{"formula": "cubic perovskite TaKO3", "observed": "volume = 12.69 Å³/atom (298 K, diffraction)", "xc": "r2SCAN+rVV10", "atomic volume [Å3/atom]": 12.6}
{"formula": "tetragonal ZrNdSb", "sg": "I4/mmm", "xc": "r2SCAN meta-GGA", "atomic volume [Å3/atom]": 27.0}
{"formula": "orthorhombic TiNF", "sg": "Pmmn", "xc": "optB86b-vdW", "atomic volume [Å3/atom]": 11.6}
{"formula": "hexagonal AlRu3Gd2", "sg": "P63/mmc", "xc": "r2SCAN meta-GGA", "atomic volume [Å3/atom]": 18.2}
{"formula": "spinel In2CdS4", "observed": "volume = 22.48 Å³/atom (diffraction)", "xc": "r2SCAN meta-GGA", "atomic volume [Å3/atom]": 23.2}
{"formula": "orthorhombic Be2Nb3B2", "sg": "Immm", "xc": "DFT (PBEsol)", "atomic volume [Å3/atom]": 11.2}
{"formula": "orthorhombic Mn2Ca3O7", "sg": "Cmc21", "observed": "volume = 11.10 Å³/atom (298 K, diffraction)", "xc": "r2SCAN+U+rVV10", "atomic volume [Å3/atom]": 11.0}
{"formula": "AlCl3", "sg": "C2/m", "case": "no spin", "observed": "AlCl3 (C2/m): volume = 22.09 Å³/atom (diffraction)", "xc": "r2SCAN meta-GGA", "atomic volume [Å3/atom]": 23.4}
{"formula": "hexagonal Zn6Ca2Ge3", "sg": "P-62m", "xc": "r2SCAN meta-GGA", "atomic volume [Å3/atom]": 18.6}
{"formula": "Na6LiBa2", "sg": "C2/m", "xc": "r2SCAN+rVV10", "atomic volume [Å3/atom]": 41.9}
{"formula": "cubic NiMg3O4", "sg": "Pm-3m", "xc": "r2SCANh", "atomic volume [Å3/atom]": 9.1}
{"formula": "tetragonal ZnCdMg2O4", "sg": "I-42m", "xc": "r2SCAN+rVV10", "atomic volume [Å3/atom]": 12.7}